Computed values

At the PBE+D3(BJ) level, a substitutional Rh impurity at the Pt site (next to 6 Se) in Pt3S2Se4 (P-3m1, #164) (1 in 12) shows an a-axis lattice constant of 3.702 Å, a unit cell dimension c of 14.28 Å, a ⟨d⟩ from the doped site to its 6 NNs of 2.477 Å and a relative change in volume per atom of -0.659 %.
At the DFT-PBE level, a substitutional As impurity at the Si site (site 1 of 4) in PdPt3Si4 (Pm, #6) (25% As) shows an a-axis lattice constant of 5.798 Å, a b-axis lattice constant of 3.628 Å, a unit cell dimension c of 6.069 Å, a ⟨d⟩ from the doped site to its 8 NNs of 2.728 Å and a relative change in volume per atom of 4.326 %.
At the DFT-PBEsol level, a substitutional Cl impurity at the C site in zirconium sulfocarbide MAX phase (P6_3/mmc, #194) (1 in 8) shows an a-axis lattice constant of 3.427 Å, a unit cell dimension c of 12.10 Å, a ⟨d⟩ from the doped site to its 6 NNs of 2.505 Å and a relative change in volume per atom of 2.242 %.
At the DFT-PBEsol level, S substituting for N in In2NAs (P3m1) (1 in 9) shows an a-axis lattice constant of 3.939 Å, a unit cell dimension c of 6.533 Å, a ⟨d⟩ from the doped site to its 4 NNs of 2.676 Å and a relative change in volume per atom of 3.382 %.
According to r2SCAN+D3(BJ), Ge substituting for Al (site 3 of 4) in Al4Se3S (P3m1) (1 in 16) has an a-axis lattice constant of 3.688 Å, a unit cell dimension c of 16.22 Å, a ⟨d⟩ from the doped site to its 4 NNs of 2.488 Å and a relative change in volume per atom of -1.182 %.
According to DFT-PBEsol, a substitutional Ca impurity at the Sr site in fluorite-type strontium dichloride (1 in 16) has an a-axis lattice constant of 6.892 Å, a ⟨d⟩ from the doped site to its 8 NNs of 2.914 Å and a relative change in volume per atom of -0.712 %.
At the DFT-PBE level, a substitutional P impurity at the O site (3-fold site) in monoclinic hafnium dioxide (1 in 16) shows an a-axis lattice constant of 5.228 Å, a b-axis lattice constant of 5.345 Å, a unit cell dimension c of 5.261 Å, a ⟨d⟩ from the doped site to its 3 NNs of 2.530 Å and a relative change in volume per atom of 2.175 %.
According to DFT-PBEsol, a substitutional P impurity at the Sb site (6-fold site) in Fe2InSb (P-6m2, #187) (11.1% P) has an a-axis lattice constant of 5.188 Å, a unit cell dimension c of 8.767 Å, a ⟨d⟩ from the doped site to its 6 NNs of 2.446 Å and a relative change in volume per atom of -1.604 %.
At the PBE+D3(BJ) level, 1T-HfSe2 (P-3m1) shows an a-axis lattice constant of 3.715 Å, a unit cell dimension c of 6.079 Å, a ρ_calc of 7.688 g cm⁻³, an average nearest-neighbour interatomic distance of 2.666 Å and a mean layer spacing of 6.079 Å. Measurements on HfSe2 (P-3m1) find a = 3.75, c = 6.16 Å (X-ray diffraction) and a density of 7.46 g/cm³.
According to DFT-PBEsol, a Ru substitutional in beta-cobalt metal (1 in 27) has an a-axis lattice constant of 3.477 Å, a ⟨d⟩ from the doped site to its 12 NNs of 2.487 Å and a relative change in volume per atom of 1.150 %.
At the DFT-PBE level, AgW2 (Fmmm, #69) shows an a-axis lattice constant of 3.198 Å, a b-axis lattice constant of 4.426 Å, a unit cell dimension c of 14.09 Å, a ρ_calc of 15.83 g cm⁻³, an average nearest-neighbour interatomic distance of 2.725 Å and a minimum nearest-neighbour distance of 2.722 Å.
According to DFT-PBEsol, Ba2CaS6W (I4/m, #87) has an a-axis lattice constant of 6.897 Å and a unit cell dimension c of 10.24 Å.
At the DFT-PBE level, AlInN6Sc4 (C2/m, #12) shows an a-axis lattice constant of 16.31 Å, a b-axis lattice constant of 3.185 Å, a unit cell dimension c of 5.521 Å and a β angle of the conventional unit cell of 109.5 deg.
According to DFT-PBE, Ge3Si2Sn (Imm2, #44) has an a-axis lattice constant of 4.096 Å, a b-axis lattice constant of 4.107 Å and a unit cell dimension c of 17.43 Å.
At the DFT-PBEsol level, BGaInP3 (P3m1, #156) shows an a-axis lattice constant of 3.725 Å and a unit cell dimension c of 9.372 Å.
According to DFT-PBE, Ti2PdZn (P4mm) has an a-axis lattice constant of 3.192 Å and a unit cell dimension c of 6.170 Å.
According to DFT-PBE, CdPt2Sn (P-6m2, #187) has an a-axis lattice constant of 4.145 Å and a unit cell dimension c of 5.603 Å.
At the DFT-PBEsol level, a substitutional Sn impurity at the As site in AlAsBN (Cm, #8) (under -1.5% of biaxial strain in the (10-10) plane (on the ordered crystal's own axes), 25% Sn) shows an a-axis lattice constant of 5.759 Å, a b-axis lattice constant of 3.200 Å, a unit cell dimension c of 5.702 Å, a ⟨d⟩ from the doped site to its 3 NNs of 2.182 Å and a relative change in volume per atom of 1.709 %.
At the rev-vdW-DF2 level, a substitutional Mg impurity at the Cd site in cadmium dichloride (C2/m, #12) (1 in 12) shows an a-axis lattice constant of 6.646 Å, a b-axis lattice constant of 3.837 Å, a unit cell dimension c of 6.215 Å, a ⟨d⟩ from the doped site to its 6 NNs of 2.533 Å and a relative change in volume per atom of -0.833 %.
According to PBE+D3(BJ), ruthenium tribromide (P6_3/mcm, #193) has an a-axis lattice constant of 6.410 Å and a unit cell dimension c of 5.833 Å. In experiments on it, a = 6.487, c = 5.859 Å (293 K, diffraction).
According to PBE+D3(BJ), a substitutional Br impurity at the Cl site (site 1 of 3) in niobium(IV) chloride (C2/m, #12) (1 in 24) has an a-axis lattice constant of 11.79 Å, a b-axis lattice constant of 6.822 Å, a unit cell dimension c of 8.196 Å, a ⟨d⟩ from the doped site to its 2 NNs of 2.669 Å and a relative change in volume per atom of 0.889 %.
At the DFT-PBEsol level, Co2PAs (Pmn21) shows an a-axis lattice constant of 3.314 Å, a b-axis lattice constant of 5.196 Å, a unit cell dimension c of 5.593 Å, a ρ_calc of 7.717 g cm⁻³, an average nearest-neighbour interatomic distance of 2.239 Å and a minimum nearest-neighbour distance of 2.189 Å.
According to PBE+D3(BJ), Bi2InS6Sb (Cm, #8) has an a-axis lattice constant of 14.46 Å, a b-axis lattice constant of 3.804 Å, a unit cell dimension c of 8.635 Å, a ρ_calc of 5.947 g cm⁻³, an average nearest-neighbour interatomic distance of 2.574 Å and a β angle of the conventional unit cell of 95.11 deg.
At the DFT (r2SCAN) level, Y-123 (Ba2Cu3O7Y) shows an a-axis lattice constant of 3.811 Å, a b-axis lattice constant of 3.873 Å and a unit cell dimension c of 11.64 Å. When it is measured, a = 3.819, b = 3.883, c = 11.669 Å (295 K, on the paper's own axes).